Simulation summary

In experiments on CH4N2O (P-421m) at ambient pressure, a = 5.578, c = 4.686 Å (293 K, diffraction). HSE06+D3 gives urea (CH4N2O) (at p = 2 GPa) an a of 5.306 Å, a c of 4.622 Å, a crystal density of 1.533 g/cm^3, an average nearest-neighbor distance ⟨d_NN⟩ of 1.075 Å, a shortest center-to-vertex distance in the O coordination polyhedron of 1.268 Å and a longest O bond length in the first coordination shell of 1.268 Å.